DFT results

BEEF-vdW predicts that Ni$_2$B (dinickel boride) (I4/mcm) has a heat of formation of -0.25 eV/atom. In experiments on it, the formation enthalpy is -63.8 kJ/mol (tetragonal, 298 K).

RPBE gives Ba$_2$SmInSe$_5$ (Cmc2$_1$) a heat of formation of -1.59 eV/atom.

r2SCAN, corrected for spin-orbit coupling gives IrGe (Pnma) a heat of formation of -0.31 eV/atom. Experimentally, it has a formation enthalpy of -66.2 kJ/mol (by direct synthesis calorimetry).

vdW-DF2 gives CsCl-type YCu a heat of formation of -0.37 eV/atom. When it is measured, the formation enthalpy is -39 kJ/mol.

RPBE predicts that CrB-type scandium monosilicide has a heat of formation of -0.80 eV/atom.

HSE06 hybrid DFT gives NaCl-type barium monosulfide a heat of formation of -2.31 eV/atom. As measured, it has a formation enthalpy of -460 kJ/mol (298 K).

DFT (PBE) predicts that RbCuZrS$_3$ (Cmcm) has a heat of formation of -1.29 eV/atom.

r2SCAN0 predicts that defect chalcopyrite zinc indium telluride has a heat of formation of -0.61 eV/atom.

revTPSS predicts that Ba$_2$B$_6$O$_9$(OH)$_4$ (P2$_1$) has a heat of formation of -2.24 eV/atom.

optB86b-vdW gives Heusler Rh$_2$MnSn (Fm$\bar{3}$m) a heat of formation of -0.41 eV/atom.

r2SCAN, corrected for spin-orbit coupling predicts that red lead (Pb$_3$O$_4$) has a heat of formation of -1.06 eV/atom. In experiments on it, the formation enthalpy is -718.6 kJ/mol (298 K, Kubaschewski thermochemical tables).

DFT (PBE) predicts that LaIr2 (Fd-3m) has a heat of formation of -0.70 eV/atom.